Simulation summary

PBE0 predicts that vanadium(III) chloride in #148 has a mean atomic volume of 27.6 Å³/atom. In experiments on it, the volume is 22.62 Å³/atom (diffraction).